monoclinic selenious anhydride in No. 9 by DFT-PBEsol -> calculated least direct gap 3.88 eV
CsCl-type PtSc by linear response in PBEsol -> electron-phonon coupling λ 0.82
RbSeO2F in P31 by DFT-r2SCAN -> net magnetic moment 0.00 μB/atom
rhombohedral thallium indium selenide in No. 166 by r2SCAN, of the electrons alone, at long wavelengths -> refractive index 3.286, birefringence 0.472; vs experiment: TlInSe2 (I4/mcm): refractive index = 3.26 (at 1150 nm, along c, Sellmeier fit to earlier ellipsometry data)
tetragonal LaVO4 in I41/amd, temperature: 600 by Boltzmann equation in PET-MAD (on a structure that the potential relaxed and DFT didn't) -> mean lattice thermal conductivity at 600 K by the Boltzmann equation in a learned potential 3.40 W/(m K), lattice thermal conductivity in its best direction at 600 K by the Boltzmann equation in a learned potential 4.60 W/(m K), lattice thermal conductivity in its worst direction at 600 K by the Boltzmann equation in a learned potential 2.80 W/(m K), ratio of the best direction's lattice thermal conductivity to the worst's at 600 K by the Boltzmann equation in a learned potential 1.63, mean lattice thermal conductivity with one isotope of each element at 600 K by the Boltzmann equation in a learned potential 3.40 W/(m K), mean width of the phonons, as a share of their frequency, at 600 K by the Boltzmann equation in a learned potential 5.0 %
trigonal Hg3As4O12 in No. 162 by r2SCAN+rVV10 -> volume 13.6 Å³/atom
AlNb2C MAX phase in No. 194 by DFT-r2SCAN -> width of the hyperbolic range of photon energy 0.00 eV, chroma C* 6, lightness L* 72, redness a* 6, yellowness b* -2, least plasma energy over polarisations 2.41 eV
orthorhombic manganese iron beryllium boride Mn2Fe2BeB4 in No. 71 by DFT-r2SCAN -> calculated band gap 0.00 eV
tetragonal sodium iridium arsenide NaIr2As2 in No. 139, element: Na by PET-MAD, harmonic, on a structure that the potential relaxed and DFT didn't -> lowest optical phonon at Γ (negative if imaginary) by a learned potential 89 cm⁻¹, highest phonon at Γ without the LO shift by a learned potential 274 cm⁻¹, lowest phonon among the waves that double the cell (negative if imaginary) by a learned potential -7 cm⁻¹, most imaginary phonon (negative, or 0 if there is none) by a learned potential -7 cm⁻¹, top of the phonon spectrum by a learned potential 274 cm⁻¹
orthorhombic LuTeI in No. 59 by HSE06+D3 -> calculated band gap 1.81 eV
rhombohedral barium diiodide in No. 160 by r2SCAN+rVV10 -> volume 49.7 Å³/atom; vs experiment: BaI2 (Pnma): volume = 42.18 Å³/atom (diffraction)
Hf3BN in R-3m by DFT-r2SCAN -> formation energy -1.11 eV/atom
LiTmO2 in Pnma by DFT-r2SCAN -> volume 11.7 Å³/atom
trigonal ZnCuLaAsP in No. 156 by DFT-r2SCAN -> formation energy -0.89 eV/atom
cubic sodium thallium scandium fluoride NaTl2ScF6 in No. 225 by DFT-HSE06 -> calculated least direct gap 5.72 eV
Na2Ag in I4/mcm by DFT-r2SCAN -> density 3.21 g/cm³, energy above competing phases 29 meV/atom, states at Fermi level 0.31 per eV per atom
SnGeCl2F2 in P21 by r2SCAN+rVV10 -> highest vibration at Γ, without the longitudinal shift 444 cm⁻¹, strongest Raman line between 120 and 400 cm⁻¹ 239 cm⁻¹, scattering efficiency of the strongest Raman line between 120 and 400 cm⁻¹ 222.5 10⁻⁹ per cm and steradian, scattering efficiency of all the Raman lines between 120 and 400 cm⁻¹, longitudinal ones aside 951.2 10⁻⁹ per cm and steradian, share of the strongest Raman line between 120 and 400 cm⁻¹ in the area of all above 50 cm⁻¹, longitudinal ones aside 16 %
rhombohedral bismuth aluminum bromide BiAlBr6 in No. 146, temperature: 300, bands: hse06, carriers: holes, doping: 19 by AMSET (r2SCAN's bands fitted to HSE06's, with spin-orbit coupling) -> share of polar phonons in the pure crystal's scattering of holes at 300 K 94 %, rate at which polar phonons scatter holes in the pure crystal at 300 K 348.3 per ps, Seebeck coefficient with 10¹⁹ holes per cm³ at 300 K by AMSET 403 μV/K
monoclinic bismuth selenide iodide in No. 11 by DFT-HSE06 -> calculated least direct gap 1.94 eV; vs experiment: BiSeI (Pnma): smallest direct gap = 1.39 eV (film, room-temperature photoluminescence peak)
orthorhombic bismuth metasilicate in No. 39 by DFT-r2SCAN -> energy above competing phases 29 meV/atom
monoclinic Hg2MgTeO6 in No. 12 by DFT-r2SCAN -> density 9.03 g/cm³, cohesive energy 3.42 eV/atom
orthorhombic indium selenobromide in No. 59 by r2SCAN+rVV10 -> density 5.45 g/cm³, energy above competing phases 35 meV/atom, cohesive energy 3.09 eV/atom; vs experiment: InSeBr (CdCl2 type, R-3m): density = 5.11 g/cm³ (experimental density, not X-ray)
trechmannite (AgAsS2) by r2SCAN+rVV10 -> net magnetic moment 0.00 μB/atom
trigonal rubidium mercury carbide Rb4HgC16 in No. 164 by DFT-r2SCAN -> least plasma energy over polarisations 0.24 eV, share of sunlight that a flat surface absorbs 52 %, plasmonic quality −ε1/ε2 at 633 nm 1.04, reflectance at 633 nm 47 %, transmittance of daylight through a film 10 nm thick 88 %, contrast of the reflectance between polarisations at 633 nm 7 points